First-principles data

Task: estimate the HSE06 result for rhombohedral Rb2TiTeO6 (R3, No. 146).
Answer: calculated direct band gap 3.91 eV

Task: estimate the HSE06 result for Li3BiBr6 (C2/m).
Answer: calculated direct band gap 4.11 eV

Task: estimate the HSE06+D3 result for CdZn2Se3 (Cc).
Answer: calculated direct band gap 2.13 eV, calculated Eg (with SOC) 2.00 eV, ρ_calc 5.56 g/cm³ and signed distance to the hull of all other phases (positive above) 6 meV/atom

Q: What does HSE06 give for trigonal Bi4GeTe7 (P-3m1, No. 164)?
A: The calculated direct band gap is 0.79 eV and the calculated Eg (with SOC) is 0.06 eV.
As measured, it has a band gap of 0.21 eV (powder, temperature dependence of resistivity in the intrinsic region) and a band gap of 0.21 eV (electrical resistivity).

Q: What does HSE06 give for Tm2TiO5 (Pnma) (remark: 4f levels left out)?
A: The calculated direct band gap is 5.30 eV and the calculated Eg (with SOC) is 5.20 eV.

Q: What does HSE06 give for orthorhombic Ca2GeS4 (Pnma, No. 62)?
A: The calculated direct band gap is 3.75 eV, the ρ_calc is 2.60 g/cm³ and the signed distance to the hull of all other phases (positive above) is -33 meV/atom.
Measurements on it find a density of 2.58 g/cm³ (orthorhombic).

Task: estimate the HSE06 result for orthorhombic Cd2BeO3 (Cmc2_1, No. 36).
Answer: calculated direct band gap 2.41 eV

Q: What does HSE06 give for CsGaS3 (P21/c)?
A: The calculated direct band gap is 3.72 eV.
Measurements on it find a band gap of 2.78 eV (powder, optical absorption edge).

Q: What does HSE06+D3 give for hexagonal LiBC (P6_3/mmc, No. 194)?
A: The calculated direct band gap is 1.98 eV, the ρ_calc is 2.28 g/cm³ and the signed distance to the hull of all other phases (positive above) is -99 meV/atom.

Q: What does HSE06 give for CuNi(CN)4 (Cmcm)?
A: The calculated direct band gap is 3.86 eV.
Experimentally, CuNi(CN)4 (Cmcm) has a band gap of 2.7 eV (powder, diffuse reflectance edge).

Task: estimate the HSE06 result for trigonal Pt3P2S8 (P-3m1, No. 164).
Answer: calculated direct band gap 2.93 eV and calculated Eg (with SOC) 2.58 eV

Q: What does r2SCANh give for monoclinic La4Ti5Si4O22 (C2/m, No. 12)?
A: The calculated direct band gap is 0.64 eV, the ρ_calc is 4.94 g/cm³ and the signed distance to the hull of all other phases (positive above) is -11 meV/atom.

Q: What does HSE06 give for triclinic LiLa2CuW4O16 (P1, No. 1)?
A: The calculated direct band gap is 2.92 eV, the calculated Eg (with SOC) is 2.85 eV, the ρ_calc is 6.82 g/cm³ and the signed distance to the hull of all other phases (positive above) is 7 meV/atom.

Q: What does HSE06 give for orthorhombic CaSc2S4 (Pnma, No. 62)?
A: The calculated direct band gap is 2.26 eV.

Q: What does HSE06 give for Ti3GeO8 (Immm)?
A: The calculated direct band gap is 3.13 eV, the ρ_calc is 4.74 g/cm³ and the signed distance to the hull of all other phases (positive above) is 45 meV/atom.

Task: estimate the HSE06 result for monoclinic Ca2Cu2HfS5 (C2/m, No. 12).
Answer: calculated direct band gap 1.22 eV and calculated Eg (with SOC) 0.97 eV

Q: What does HSE06 give for Rb2LiPO4 (Cmc21)?
A: The calculated direct band gap is 6.38 eV and the calculated Eg (with SOC) is 6.35 eV.

Task: estimate the HSE06 result for orthorhombic BaLaGaO4 (P2_12_12_1, No. 19).
Answer: calculated direct band gap 5.70 eV, calculated Eg (with SOC) 5.68 eV, ρ_calc 6.35 g/cm³ and signed distance to the hull of all other phases (positive above) -1 meV/atom

Q: What does HSE06 give for orthorhombic CuHgInTe3 (C222_1, No. 20)?
A: The calculated direct band gap is 0.60 eV and the calculated Eg (with SOC) is 0.34 eV.

Task: estimate the HSE06 result for columbite CdNb2O6.
Answer: calculated direct band gap 5.20 eV

Task: estimate the HSE06 result for monoclinic HgZn2S3 (Cc, No. 9).
Answer: calculated direct band gap 2.16 eV

Task: estimate the HSE06 result for spinel Co2SiO4.
Answer: calculated direct band gap 3.71 eV, ρ_calc 5.17 g/cm³ and signed distance to the hull of all other phases (positive above) 39 meV/atom
When it is measured, the density is 5.173 g/cm³ (γ (spinel), 296 K, X-ray diffraction).

Q: What does r²SCAN give for monoclinic Cu2CoO5 (C2/c, No. 15)?
A: The calculated direct band gap is 0.50 eV.

Q: What does HSE06 give for rhombohedral PbMgO3 (R-3, No. 148)?
A: The calculated direct band gap is 2.77 eV, the calculated Eg (with SOC) is 2.55 eV, the ρ_calc is 7.68 g/cm³ and the signed distance to the hull of all other phases (positive above) is 22 meV/atom.

Task: estimate the HSE06 result for baddeleyite-type NbON (P21/c).
Answer: calculated direct band gap 2.89 eV
In the lab, NbON (P21/c) shows an optical gap of 2.1 eV (at an unstated temperature, on a film).

Task: estimate the HSE06 result for CuGa3As2Te2 (P-4m2).
Answer: calculated direct band gap 0.84 eV, calculated Eg (with SOC) 0.67 eV, ρ_calc 5.59 g/cm³ and signed distance to the hull of all other phases (positive above) 17 meV/atom

Q: What does HSE06 give for monoclinic BiInS2 (P2_1/c, No. 14)?
A: The calculated direct band gap is 0.91 eV, the ρ_calc is 6.14 g/cm³ and the signed distance to the hull of all other phases (positive above) is 195 meV/atom.

Q: What does r2SCAN+U give for rhombohedral CuTaO3 (R-3, No. 148)?
A: The calculated direct band gap is 2.46 eV.
When CuTaO3 (R-3c) is measured, the band gap is 2.23 eV (powder, diffuse reflectance).

Q: What does HSE06 give for rhombohedral ordered Cd0.8Zn0.2Se (R3m, No. 160)?
A: The calculated direct band gap is 1.57 eV.

Q: What does HSE06 give for trigonal SrIr2P2 (P3_221, No. 154)?
A: The calculated direct band gap is 0.62 eV and the calculated Eg (with SOC) is 0.51 eV.

Task: estimate the HSE06 result for beta-Li3VO4.
Answer: calculated direct band gap 5.80 eV
Measurements on Li3VO4 (Pmn21) find an optical gap of 3.87 eV (single crystal, UV-visible transmission edge).

Q: What does HSE06 give for KAlSiO4 (P31c)?
A: The calculated direct band gap is 6.40 eV.